Simulation summary

| Compound | Symmetry | System | Functional | Remark | Result | measured |
|---|---|---|---|---|---|---|
| LuFeGe2 | Cmcm | -1.5% biaxial strain in the (001) plane | MACE-MPA-0 (machine-learned potential) | - | energy relative to the unstrained cell 1.413 meV/atom; mean in-plane stress, positive in tension -0.757 GPa | - |
| Al4As3Sb | R3m | +2% uniaxial strain along [0001], other dimensions held | HSEsol | - | electron effective mass 0.31 m_e | - |
| Pt10NiPd | P2/m | - | PBEsol+DMFT | - | largest lasting moment of a d shell in the paramagnet 0.414 μB; largest instantaneous moment of a d shell 1.056 μB; mass enhancement of the quasiparticles 1.206 | - |
| CrRhPtPd | #99 | -3% isotropic strain within the (100) plane | PBEsol+DMFT | - | largest lasting moment of a d shell in the paramagnet 0.991 μB; largest instantaneous moment of a d shell 2.345 μB; mass enhancement of the quasiparticles 1.545 | - |
| LiTiPb2O6 | #87 | - | PBEsol | - | density of states within about 0.2 eV of the Fermi level 0.314 states/eV per atom | - |
| Ba2NiP2 | I4/mmm | at 3 GPa | PET-OMat-S (machine-learned potential) | - | volume 29.1 Å³/atom | - |
| Co3NiIn12 | #38 | at p = 6 GPa | PBEsol | - | volume 18.9 Å³/atom | - |
| Ca2Ag | #140 | - | r2SCAN-L | - | density of states within about 0.2 eV of the Fermi level 0.765 states/eV per atom | - |
| Y2Ag2ZrSnS8 | #12 | - | r2SCAN | doubtful: the gap is so narrow that the bands may be inverted | hole mass (harmonic mean over directions) 0.473 m_e | - |
| RbSbF4 | #5 | in the CsSbF4 lattice | DSH | - | calculated smallest direct gap 8.387 eV | - |
| C10CdMn2O10 | P-1 | - | r2SCAN+rVV10 | - | lowest optical phonon at the zone centre (negative if imaginary) 52.90 cm⁻¹ | - |
| LaPtNi3Pd | Imma | - | PBEsol | - | lattice constant a 8.075 Å; lattice constant b 9.028 Å; lattice constant c 5.082 Å; density 11.05 g/cm³; mean distance to the nearest neighbour 2.576 Å | - |
| Ta4Fe2NiPtSn4 | #82 | - | MACE-MPA-0 (machine-learned potential) | without LO-TO splitting | highest zone-center phonon 256 cm-1 | - |
| C14H8Se2 | #61 | at p = 1 GPa | N12 | - | electron effective mass 2.45 m_e | - |
| orthorhombic CaZrO3 | Pnma | -1.6% uniaxial strain along [010] | PBEsol | - | onset of strong absorption (10 per μm) 4.407 eV; reflectance at 589 nm 15.04 %; refractive index at 589 nm 2.267; extinction coefficient at 589 nm 0.000; refractive index at 193 nm 2.176; extinction coefficient at 193 nm 1.557 | unstrained CaZrO3 (orthorhombic perovskite, Pnma): refractive index 2.05 (at 589 nm, least principal value) |
| WC-type MoP | - | strained +2.4% in shear between [11-20] and [0001] | r2SCAN | - | mean distance to the nearest neighbour 2.429 Å; shortest distance from Mo to its first shell of neighbours 2.429 Å; longest distance from Mo to its first shell of neighbours 2.479 Å | - |
| Hf2N2Se | #194 | under biaxial strain of +1.6% in the (0001) plane, other dimensions fixed | HSE06 | - | calculated band gap 1.45 eV | - |
| AuIn2 | #225 | - | r2SCAN | - | volume 23.7 Å³/atom | volume 22.91 Å³/atom (diffraction) |
| Ba3Tl2P4 | #15 | - | SevenNet-0 (machine-learned potential) | - | volume 32.0 Å³/atom | - |
| Ca5Bi2O2 | #123 | +2.4% isotropic strain within the (001) plane | PBEsol | - | onset of strong absorption (10 per μm) 1.507 eV; reflectance at 589 nm 33.17 %; refractive index at 589 nm 3.312; extinction coefficient at 589 nm 1.109; refractive index at 193 nm 0.973; extinction coefficient at 193 nm 1.590 | - |
| ZrSn5N8 | R-3m | - | PET-OMat-S (machine-learned potential) | without LO-TO splitting | highest zone-center phonon 707 cm-1 | - |
| Cd3CaO4 | #65 | in the Sr3CaO4 lattice | TASK | - | calculated band gap 0.99 eV | - |
| Al8N2P4SbAs | #42 | - | MN12-SX | - | calculated smallest direct gap 1.199 eV | - |
| Hf2SnO | #43 | at p = 2 GPa | vdW-DF2 | - | density of states within about 0.2 eV of the Fermi level 0.288 states/eV per atom | - |
| Ca2N2S | #15 | at p = 8 GPa | r2SCAN | - | longest distance from N to its first shell of neighbours 1.237 Å; change in volume -10.75 % | - |
| CdZrO3 | Pnma | - | HSE06+BSE | - | refractive index at 589 nm with excitons 2.249 | - |
| Ag2HgSiS4 | #31 | -3% isotropic strain within the (001) plane | PBE0 | - | calculated band gap 2.42 eV | - |
| ScSb3Se4Te2 | #8 | -3% uniaxial strain parallel to [010] | LDA | doubtful | hole mass (harmonic mean over directions) 0.397 m_e | - |
| SrTi2HfO6 | P-6m2 | - | PBEsol | - | formation energy -2.50 eV/atom | - |
| AsGaCl6 | #148 | - | r2SCAN | - | volume 22.6 Å³/atom | - |
| Pd7Ge | #225 | +2.4% isotropic strain within the (001) plane | optB88-vdW | - | density of states within about 0.2 eV of the Fermi level 1.279 states/eV per atom | - |
| YGaO3 | #221 | - | HSE06 | - | density 6.289 g/cm³; mean distance to the nearest neighbour 2.053 Å; lattice constant a 3.793 Å; mean distance from the Y site to its 12 nearest neighbours 2.682 Å | - |